compound	space group	system	theory	remark	result	expt.
trigonal Hf2ScC3	P-3m1	Sc_{Hf}^× defect, cell size N_atoms = 24	DFT-PBEsol	-	density of states within about 0.4 eV of the Fermi level 0.365 states/eV per atom	-
tetragonal NiRuSi2	P4/mmm	-	DFT-PBE	doubtful: it includes the strain energy of another functional's geometry	formation energy -0.42 eV/atom	-
orthorhombic CuW (010)	Cmme	film thickness 8.2 Å	SevenNet-l3i5 (machine-learned potential)	-	surface energy 2.60 J/m2	-
Zr2TeSe3	-	2D sheet	RPBE	doubtful: it includes the strain energy of another functional's geometry	energy of mixing from ZrTe2 and ZrSe2 as such sheets 9.482 meV/atom	-
trigonal Sn2S3Se	P3m1	As_{Se} defect, 1 in every 4 substituted	PBE+D3(BJ)	-	substitution energy 1.55 eV	-
LuNbO4	P2/c	-	DFT-PBEsol	-	electron effective mass 2.09 m_e	-
trigonal AlGa3In2P6	P3m1	In_{P}^× defect (site 5 of 6), cell size N_atoms = 36	DFT-PBEsol	doubtful	net spin moment of the cell 0.242 μB; largest spin moment on one atom 0.018 μB	-
cubic CdZr3	Pm-3m	-	PET-OMat-S (machine-learned potential)	-	formation energy -0.09 eV/atom	-
triclinic Hg5Zn4S3Te6	P1	-	PET-OMat-S (machine-learned potential)	-	bulk modulus 41 GPa	-
stishovite (silicon(IV) oxide)	-	(001)-oriented surface, film thickness 4.0 Å	HSE06@PBE	-	computed band gap 3.93 eV	bulk SiO2 (P42/mnm): optical gap = 8.75 eV (single crystal, 290 K, optical absorption threshold)
trigonal Al2Zn (10-10)	P-3m1	film thickness 12.1 Å	PBE+D3	-	density of states within about 0.2 eV of the Fermi level 0.349 states/eV per atom	-
SrHF	F-43m	-	DFT-r2SCAN	-	highest zone-centre vibration of the computed cell 939.7 cm⁻¹; energy of mixing from SrF2 and SrH2 in the Fm-3m structure 5.124 meV/atom	-
B20 nickel monosilicide (001)	P2_13	film thickness 9.0 Å	DFT-PBEsol	-	work function 4.90 eV	NiSi (Pnma): work function = 4.82 eV
Zr2SnHfO8	-	2D sheet	DFT-HSE06	doubtful: it includes the strain energy of another functional's geometry	energy of mixing from HfZrO4 and SnZrO4 as such sheets 13.77 meV/atom	-
monoclinic ZnNiS4	P2_1/c	-	MACE-MPA-0 (machine-learned potential)	-	shear modulus (Hill average) 38.64 GPa; Young's modulus (Hill average) 99.45 GPa; Poisson's ratio (Hill average) 0.287; longitudinal speed of sound in a polycrystal 5.515 km/s; transverse speed of sound in a polycrystal 3.014 km/s; elastic Debye temperature 393.7 K	-
half-Heusler SnInLi (110)	-	film thickness 4.7 Å	DFT-PBEsol	-	ionization potential 3.74 eV	-
monoclinic Hg6SeTe5 (010)	Cm	film thickness 6.8 Å	DFT-PBEsol	-	surface energy 0.21 J/m2	-
tetragonal AuPd (100)	P4/nmm	film thickness 8.6 Å	DFT (LDA)	-	density of states within about 0.2 eV of the Fermi level 1.030 states/eV per atom	-
tetrataenite (FeNi)	-	-	DFT (LDA)	-	magnetic moment 1.62 μB/atom	Fe0.5Ni0.5 (alloy, Fm-3m): saturation moment per atom = 1.69 μB (experimental value quoted from Swartzendruber et al.)
orthorhombic Ti3TaSi4	Fmmm	-	PW91	-	computed band gap 0.00 eV	-
trigonal Zn2EuP2 (11-20)	P-3m1	film thickness 6.0 Å	DFT-PBEsol	-	largest spin moment on one atom 6.758 μB	-
rhombohedral silver bismuth sulphide (11-20)	R-3m	film thickness 4.0 Å	DFT-PBEsol	-	surface energy 0.33 J/m2	-
Li3As	P6/mmm	(11-20) surface, 6.8 Å film	HSE06@PBE	-	ionization potential 4.40 eV	-
orthorhombic AlGa4P5	Imm2	Va_{P}^× defect (next to 2 Al and 2 Ga), cell size N_atoms = 30	RPBE	doubtful: the moment doesn't fit the electron count, so bands are partly filled on this k-mesh	net spin moment of the cell 0.555 μB; largest spin moment on one atom 0.044 μB	-